Calculated properties

GGA-PBEsol run on Ti3AlO6 (titanium aluminum oxide) [R3, no. 146] finished: theoretical density = 4.508 g/cm3, mean NN distance = 1.937 angstrom, a-axis lattice constant = 4.990 angstrom, lattice parameter c = 13.66 angstrom, avg. distance from Ti to its 6 NNs = 2.034 angstrom
GGA-PBEsol run on perovskite HfCaS3 finished: theoretical density = 5.037 g/cm3, mean NN distance = 2.554 angstrom, a-axis lattice constant = 8.222 angstrom, cell parameter along the b axis = 3.674 angstrom, lattice parameter c = 13.74 angstrom, avg. distance from Hf to its 6 NNs = 2.528 angstrom; vs measured: a = 6.98, b = 9.54, c = 6.52 Å (quoted experimental cell, on the paper's own axes)
GGA-PBE run on AuYH2O4 [Pm, no. 6] finished: theoretical density = 6.559 g/cm3, mean NN distance = 1.453 angstrom, a-axis lattice constant = 4.671 angstrom, cell parameter along the b axis = 3.677 angstrom, lattice parameter c = 5.201 angstrom, lattice angle β of the conventional cell = 94.26 degrees
r²SCAN run on ordered Na0.75Li0.25Cl [Pm-3m, no. 221] finished: theoretical density = 2.189 g/cm3, mean NN distance = 2.743 angstrom, a-axis lattice constant = 5.486 angstrom, avg. distance from Na to its 6 NNs = 2.743 angstrom, avg. distance from Li to its 6 NNs = 2.743 angstrom
GGA-PBE run on PtPdCo2SiGe3 [Pm] finished: theoretical density = 9.488 g/cm3, mean NN distance = 2.381 angstrom, a-axis lattice constant = 5.408 angstrom, cell parameter along the b axis = 3.527 angstrom, lattice parameter c = 6.106 angstrom, lattice angle β of the conventional cell = 90.62 degrees
r²SCAN run on ordered Cs0.25K0.75NaSe [P-43m, no. 215] finished: theoretical density = 2.655 g/cm3, mean NN distance = 3.178 angstrom, a-axis lattice constant = 7.439 angstrom, avg. distance from K to its 4 NNs = 3.179 angstrom, avg. distance from Cs to its 4 NNs = 3.354 angstrom
GGA-PBE run on Mg3ZnO4 [Pm-3m] finished: theoretical density = 4.306 g/cm3, mean NN distance = 2.136 angstrom, a-axis lattice constant = 4.273 angstrom, avg. distance from Mg to its 6 NNs = 2.136 angstrom, avg. distance from Zn to its 6 NNs = 2.136 angstrom
GGA-PBEsol run on Ta-W-Ru compound TaW2Ru9 [P-3m1, no. 164] finished: theoretical density = 14.37 g/cm3, mean NN distance = 2.689 angstrom, a-axis lattice constant = 5.416 angstrom, lattice parameter c = 6.635 angstrom, avg. distance from W to its 12 NNs = 2.701 angstrom
GGA-PBEsol run on Cd3MgZn2Te6 (cadmium magnesium zinc telluride) [P31m, no. 157] finished: theoretical density = 5.459 g/cm3, mean NN distance = 2.704 angstrom, a-axis lattice constant = 7.753 angstrom, lattice parameter c = 7.350 angstrom, avg. distance from Zn to its 4 NNs = 2.653 angstrom, avg. distance from Mg to its 4 NNs = 2.817 angstrom
GGA-PBE run on Sn3SiGe2C6 [Cm, no. 8] finished: theoretical density = 5.943 g/cm3, mean NN distance = 1.994 angstrom, a-axis lattice constant = 5.898 angstrom, cell parameter along the b axis = 10.22 angstrom, lattice parameter c = 5.914 angstrom, lattice angle β of the conventional cell = 109.4 degrees
GGA-PBE run on Al5GaAs2P4 [Cm, no. 8] finished: theoretical density = 3.847 g/cm3, mean NN distance = 2.529 angstrom, a-axis lattice constant = 13.36 angstrom, cell parameter along the b axis = 3.641 angstrom, lattice parameter c = 8.767 angstrom, lattice angle β of the conventional cell = 104.4 degrees
r²SCAN run on In4Al2P2As3Sb [P1, no. 1] finished: theoretical density = 4.815 g/cm3, mean NN distance = 2.494 angstrom, a-axis lattice constant = 6.909 angstrom, cell parameter along the b axis = 7.280 angstrom, lattice parameter c = 7.288 angstrom, avg. distance from Al to its 4 NNs = 2.457 angstrom